α-gadolinium dicarbide by BEEF-vdW => cell volume per atom 14.9 A^3/atom
antifluorite sodium sulfide (Fm-3m) by vdW-DF3-opt2 => cell volume per atom 22.9 A^3/atom; vs expt.: volume 23.39 Å³/atom (diffraction)